Calculated properties

HSE06 hybrid DFT gives Hf2Ti2As (space group P-3m1) (remark: without LO-TO splitting) a highest-frequency Γ mode without LO–TO splitting of 268 1/cm.
r2SCAN meta-GGA predicts that Ag4IrCu (space group I422) (remark: without LO-TO splitting) has a highest-frequency Γ mode without LO–TO splitting of 271 1/cm.
MACE-MPA-0 (machine-learned potential) predicts that Ti4RhCu3 (space group P4mm) (remark: without LO-TO splitting) has a highest-frequency Γ mode without LO–TO splitting of 278 1/cm.
PET-OMAD-S+D3(BJ) (machine-learned potential) predicts that 3R-tungsten disulfide (space group R3m) (remark: without LO-TO splitting) has a highest-frequency Γ mode without LO–TO splitting of 432 1/cm. As measured, WS2 (P63/mmc) has a highest zone-centre phonon of 438 cm⁻¹ (at 300 K, by infrared reflectance, on a pressed pellet).